First-principles data

CdSnTe$_2$ [P4mm, tetragonal] by r²SCAN+rVV10 => mean atomic volume 33 Å³ per atom
Ge$_5$Sn$_3$ [P3m1, trigonal] by GFN1-xTB (tight binding) => mean atomic volume 27 Å³ per atom
TiSi2O6 [C222] by PBEsol => mean atomic volume 16 Å³ per atom
Ta2O5 [C2/m] by SevenNet-l3i5 (machine-learned potential) => mean atomic volume 14 Å³ per atom [expt.: Ta2O5 (Pmmm): volume 12.73 Å³/atom (diffraction)]
YScGaN$_3$ [Imm2, orthorhombic], (001)-plane biaxial strain: +3% by PBEsol => mean atomic volume 12 Å³ per atom
LiCu$_4$BiO$_4$ [C2, monoclinic], (001)-plane biaxial strain: -1% by MACE-MPA-0 (machine-learned potential) => mean atomic volume 14 Å³ per atom
Tl$_2$PbSnI$_6$ [P4/mmm, tetragonal] by PET-MAD-S 1.6 (machine-learned potential) => mean atomic volume 48 Å³ per atom
BaBiO$_2$Br [I4mm, tetragonal] by PBE+D3(BJ) => mean atomic volume 23 Å³ per atom
InGa$_2$YN$_4$ [P$\bar{4}$2m, tetragonal] by LDA => mean atomic volume 13 Å³ per atom
Ge$_2$ZrHfO$_6$ [P4/mmm, tetragonal] by SevenNet-l3i5 (machine-learned potential) => mean atomic volume 14 Å³ per atom
Fe2CoPt3Ni2 [Pmm2] by EAM (force field) => mean atomic volume 12 Å³ per atom
LaB$_6$ (lanthanum hexaboride) [Pm$\bar{3}$m, cubic], at 10 GPa by PET-MAD-S 1.6 (machine-learned potential) => mean atomic volume 10 Å³ per atom [expt.: LaB6 (Pm-3m) at ambient pressure: volume 10.26 Å³/atom (diffraction)]
HfZr2TiO8 [I-42m] by PBE => mean atomic volume 11 Å³ per atom
WMoO6 [P4mm], at 4.5 GPa by LDA => mean atomic volume 13 Å³ per atom
Ag$_5$CuSn$_2$ [Pmm2, orthorhombic] by PET-MAD-S 1.6 (machine-learned potential) => mean atomic volume 18 Å³ per atom
Mn$_3$Sn [P6$_3$/mmc, hexagonal], collinear AFM, moments changing sign from one (0001) plane to the next by LAK => mean atomic volume 18 Å³ per atom
Mg$_2$ZrTiO$_6$ [I4mm, tetragonal], at 5 GPa by PBE => mean atomic volume 13 Å³ per atom
FeNiHf$_2$O$_6$ [R3, rhombohedral], (0001)-plane biaxial strain: +4.5% by SevenNet-0 (machine-learned potential) => mean atomic volume 12 Å³ per atom
cinnabar mercury telluride [P3$_1$21, trigonal], at 1 GPa by LDA => mean atomic volume 28 Å³ per atom [expt.: HgTe (F-43m) at ambient pressure: volume 33.50 Å³/atom (diffraction)]
Ca$_3$ZnO$_4$ [R$\bar{3}$m, rhombohedral] by LDA => mean atomic volume 12 Å³ per atom
CeB6 [Pm-3m], +1% uniaxial strain along [111] by r2SCAN => mean atomic volume 10 Å³ per atom [expt.: unstrained CeB6 (Pm-3m): volume 10.14 Å³/atom (298 K, diffraction)]
TiTaSiGe [Pmm2, orthorhombic], under uniaxial strain of -2% in the [010] direction by PBEsol => mean atomic volume 15 Å³ per atom
MgSnO2 [P4mm] by LDA => mean atomic volume 17 Å³ per atom
MnPt$_5$Ni$_6$ [P4/mmm, tetragonal], (001)-plane biaxial strain: -1% by PET-OMat-S (machine-learned potential) => mean atomic volume 13 Å³ per atom
Cd$_2$STe [P3m1, trigonal] by PBEsol => mean atomic volume 29 Å³ per atom
WRe [R$\bar{3}$m, rhombohedral], at 16 GPa by PBE => mean atomic volume 15 Å³ per atom
Ga (gallium) [I$\bar{4}$3d, cubic], under uniaxial strain of -0.8% in the [111] direction by PBEsol => mean atomic volume 18 Å³ per atom [expt.: unstrained Ga (Cmcm): volume 18.63 Å³/atom (220 K, diffraction)]
LaY$_2$ScO$_6$ [R3, rhombohedral], under uniaxial strain of +1% in the [11$\bar{2}$0] direction by MACE-MPA-0 (machine-learned potential) => mean atomic volume 15 Å³ per atom
AlNbAs$_2$Cl$_2$ [P2/m, monoclinic] by PBE+D3(BJ) => mean atomic volume 20 Å³ per atom
In2AlN3 [I-4m2] by r2SCAN => mean atomic volume 14 Å³ per atom
RhAg$_2$Cu$_2$Al$_5$ [Cm, monoclinic] by PBE => mean atomic volume 16 Å³ per atom
KNaGa2O4 [C2/m] by PBEsol => mean atomic volume 11 Å³ per atom